* Pb$_{3}$GeSe$_{4}$ in #166, using the Pb$_{3}$SnSe$_{4}$ cell parameters: DFT-LDA calculated E$_{gap}$ 0.2 eV
* TiMoCu in #129: LAK calculated E$_{gap}$ 0.0 eV
* Ir$_{8}$PdPt in #83: HSE06 hybrid DFT calculated E$_{gap}$ 0.0 eV
* Zr$_{2}$Rh$_{2}$AsP in #115: HSE06 hybrid DFT calculated E$_{gap}$ 1.7 eV
* BaTaNbO$_{6}$ in #8: RS-DDH calculated E$_{gap}$ 6.0 eV
* YNbO4 in P2/c, at 7.5 GPa: CAM-B3LYP calculated E$_{gap}$ 8.2 eV [experimental value: YNbO4 (C2/c) at ambient pressure: band gap = 4.1 eV]
* Sr2Ni2Ru2Si3Ge in C2: HSE12s+SOC calculated E$_{gap}$ 0.0 eV
* In$_{3}$AsSb$_{2}$ in #156: HSE12s calculated E$_{gap}$ 0.0 eV
* AlB2-type hafnium diboride in #191: r2SCAN+D3(BJ)+SOC calculated E$_{gap}$ 0.0 eV [experimental value: band gap = 0 eV (a metal, no gap)]
* Ga3NAs2 in I-4m2, +1% biaxial strain in the (001) plane: HSE06 hybrid DFT calculated E$_{gap}$ 0.3 eV
* F6WYb in No. 225: r2SCAN+SOC calculated E$_{gap}$ 0.0 eV
* KBC in #187: r2SCAN meta-GGA calculated E$_{gap}$ 0.3 eV
* V$_{2}$Ir$_{3}$Si in #123: TM calculated E$_{gap}$ 0.0 eV
* YAgAl in #189: DFT-LDA calculated E$_{gap}$ 0.0 eV
* Na2ThCl6 in P-31m: HSE06+D3(BJ) calculated E$_{gap}$ 6.4 eV
* In$_{3}$GaAs$_{3}$Sb in #6, uniaxial strain ε = +0.75% along [001]: SOGGA11 calculated E$_{gap}$ 0.0 eV
* Rh2O3(II)-type gallium sesquioxide, +1% (010) biaxial strain, out-of-plane dimension fixed: DSH calculated E$_{gap}$ 5.3 eV [experimental value: unstrained Ga2O3 (γ, defect spinel): band gap = 5.0 eV]
* B19 TiAu martensite, -3% (100) biaxial strain, out-of-plane dimension fixed: HSE06 hybrid DFT calculated E$_{gap}$ 0.0 eV
* TaW$_{3}$Ru$_{2}$ in #65, using the TaW$_{3}$Ag$_{2}$ cell parameters: HSE06 hybrid DFT calculated E$_{gap}$ 0.0 eV
* bismuth oxyselenide (Bi$_{2}$O$_{2}$Se) in #139, under +1.5% shear between [001] and [110]: HSE06 hybrid DFT calculated E$_{gap}$ 1.1 eV
* WAl in #129: sX-LDA calculated E$_{gap}$ 0.0 eV
* MgSc2SiN4 in I-42m: HISS calculated E$_{gap}$ 4.2 eV
* Sr2Pd3O5 in Cmmm: HSE06 hybrid DFT (remark: doubtful) calculated E$_{gap}$ 0.8 eV
* strontium zincate (SrZnO$_{2}$) in #62, external pressure of 12 GPa: DD-r2SCANH calculated E$_{gap}$ 5.0 eV [experimental value: SrZnO2 (Pnma): band gap = 3.95 eV (nanostructure, optical absorption edge)]